We ran PBEsol on W₅Mo₄ [I4/mmm] (+4.5% [110] uniaxial strain) and found that its average DOS within approximately ±0.2 eV of the Fermi level is 0.532 states/eV per atom, its strain energy per atom is 33.98 meV per atom and its σ (uniaxial, tension positive) is 15.22 GPa.

When Ca₄Se₃ [R3̄m] is calculated with PBEsol, the D_calc is 3.369 g/cm3, the average nearest-neighbour interatomic distance is 2.911 Å, the unit cell dimension a is 4.104 Å, the length of lattice vector c is 40.26 Å and the d_avg (Ca site to first-shell neighbours) is 2.919 Å.

When YInCO [R3̄m] is calculated with LAK, the volume is 16 Å³ per atom.

We ran revTPSS on distrontium iridium tetroxide [I4/mmm] (P = 15 GPa) and found that its average DOS within approximately ±0.2 eV of the Fermi level is 0.468 states/eV per atom.

When Pt₂SSe [P4̄m2] is calculated with HSE06, the calculated direct band gap is 1.424 eV.

We ran PBEsol on CrGa₂Sb₂ [Ibam] and found that its formation energy per atom is -0.1 eV per atom.

We ran r²SCAN+D3(BJ) on C₄H₁₀ [P2₁/c] (P = 3 GPa) (remark: doubtful) and found that its hole effective mass (harmonic mean over directions) is 5.729 m_0.

When Cd₄S₂SeTe [I4̄2m] is calculated with PBEsol, the CBM effective mass is 0.07 m_0.

When TiCuAl [Imma] is calculated with HSE12s, the magnetization M is 0.5 μ_B/atom.

When C8H8OS2 [P-1] (+0.5% biaxial strain in the (001) plane) is calculated with HISS, the calculated direct band gap is 3.113 eV and the hole effective mass (harmonic mean over directions) is 3.980 m_0.

We ran evGW0@r²SCAN on carbon dioxide [Pbcn] (P = 1.5 GPa) and found that its calculated energy band gap is 11.0 eV.

When ZrNb₂ReS₈ [P3m1] is calculated with HSE06+D3(BJ), the average DOS within approximately ±0.4 eV of the Fermi level is 0.404 states/eV per atom.

In the lab, Mn3Si (Fm-3m) shows a volume of 11.71 Å³/atom (diffraction). We ran PBEsol on trimanganese silicide [P6₃/mmc] (FM configuration) and found that its volume is 11 Å³ per atom.

We ran PET-OMat-S (machine-learned potential) on Fe₃Co₄Si [I4/mmm] and found that its K_0 is 180 GPa.

In experiments on Fe3Si (Fm-3m), the net moment is 1.2 μB/atom (roughly). We ran PBEsol on D03 triiron silicide and found that its magnetization M is 1.2 μ_B/atom.

When Y₂NiO₄ [I4/mmm] (lattice fixed to that of La₂NiO₄) is calculated with r²SCAN, the magnetization M is 0.0 μ_B/atom.

We ran rSCAN on TaAs2 [C2/m] (+2% biaxial strain in the (001) plane) and found that its calculated energy band gap is 0.0 eV.

When K₃Ca₂F₇ [I4/mmm] is calculated with PET-MAD-S 1.6 (machine-learned potential), the formation energy per atom is -3.6 eV per atom.

Measurements on unstrained MnTe (NiAs type, P63/mmc) find an ordered moment of 5 μB (for Mn). We ran r²SCAN on MnTe [F-43m] (+0.75% biaxial strain in the (111) plane) and found that its largest atomic spin magnetic moment is 4.522 μB, its orbital magnetic moment of the most magnetic element is 0.011 μB, its strain energy per atom is 0.766 meV per atom and its direction-averaged in-plane stress σ_ip (positive for tension) is 0.503 GPa.

When SnReS4 [C2/m] (on the lattice of SnReSe4) is calculated with r²SCAN, the average DOS within approximately ±0.2 eV of the Fermi level is 0.378 states/eV per atom, the spin polarization near E_F is 46.71 % and the largest atomic spin magnetic moment is 1.915 μB.

We ran revTPSS on Sn2Pb3Si3 [Amm2] and found that its volume is 31 Å³ per atom.

We ran HSE12s on C14 Nb₂Co₃Si and found that its average DOS within approximately ±0.4 eV of the Fermi level is 0.595 states/eV per atom.

We ran WC on Sr₂NiPtO₆ [P3̄m1] and found that its calculated energy band gap is 0.8 eV.

When Ti₃Fe₂Pd [P4/mmm] (+3% equibiaxial strain in (001)) is calculated with r²SCAN, the unit cell dimension a is 2.978 Å, the length of lattice vector c is 9.482 Å, the D_calc is 7.143 g/cm3, the average nearest-neighbour interatomic distance is 2.597 Å, the shortest center-to-vertex distance in the Pd coordination polyhedron is 2.772 Å and the longest Pd bond length in the first coordination shell is 2.978 Å.